Computed values

ordered Zr0.75Hf0.25O2 in Amm2, no. 38 was studied in DFT (LDA), where its calculated minimum direct energy gap equals 4.140 eV.

anatase titanium dioxide was studied in GW (G0W0 from PBE), where its calculated minimum direct energy gap equals 3.927 eV. Experimentally, TiO2 (I41/amd) has a smallest direct gap of 3.98 eV (anatase, experiment quoted from earlier work).

Within r2SCAN0, Al5InN6 in C2/m is found to have a calculated minimum direct energy gap of 6.015 eV.

Within PBE+D3(BJ), WMoS3Se in P3m1, no. 156 (-1% equibiaxial strain in (0001)) is found to have a calculated minimum direct energy gap of 1.255 eV.

ilmenite-type magnesium metastannate in R-3, no. 148 (at 5 GPa) was studied in HSE06@PBE, where its calculated minimum direct energy gap equals 4.884 eV.

Within DFT (PBEsol), cubic ZrO2 in Fm-3m is found to have a calculated minimum direct energy gap of 3.815 eV. In experiments on ZrO2 (monoclinic, P21/c), the smallest direct gap is 5.3 eV (electron energy loss spectroscopy).

In5AlN6 in Pmm2 was studied in B3LYP, where its calculated minimum direct energy gap equals 1.232 eV.

A nanosheet of ordered PbS0.5Se0.5 was studied in DFT (PBEsol), where its calculated minimum direct energy gap equals 1.257 eV.